Calculated properties

| formula | symmetry | case | method | remark | result | lab value |
|---|---|---|---|---|---|---|
| gallium phosphide (GaP) | P-6m2, no. 187 | - | r2SCAN | - | DOS within ~0.2 eV of EF 0.360 states/eV per atom; average vF 11.21 10⁵ m/s; ΔE relative to the ZB phase 668.1 meV atom⁻¹ | - |
| Ga6InP7 | Imm2, no. 44 | - | r2SCAN | without LO-TO splitting | ω_max(Γ) 388 1/cm | - |
| ordered Mg0.75Zn0.25O | Cmmm, no. 65 | under biaxial strain of +1% in the (001) plane | PET-MAD-S 1.6 (machine-learned potential) | - | mean atomic volume 10 Å³ per atom | - |
| Ag2Mg | C2/c, no. 15 | - | HSE06 | - | DOS within ~0.2 eV of EF 0.243 states/eV per atom | - |
| La2CdO2 | Fmmm | - | r²SCAN+rVV10 | - | calculated band gap 0.0 eV | - |
| rock-salt tin selenide | - | - | WC | - | mean atomic volume 26 Å³ per atom | volume 27.27 Å³/atom (diffraction) |
| GaV | Cmcm, no. 63 | - | LDA | - | lowest zone-center optical phonon frequency (negative if imaginary) 29.60 1/cm | - |
| NbIr3 | Pm-3m | +2% uniaxial strain along [110] | HSE06 | - | DOS within ~0.2 eV of EF 0.243 states/eV per atom; average vF 8.076 10⁵ m/s; E_strain 10.48 meV atom⁻¹; stress along the uniaxial loading direction (positive for tension) 11.12 GPa | - |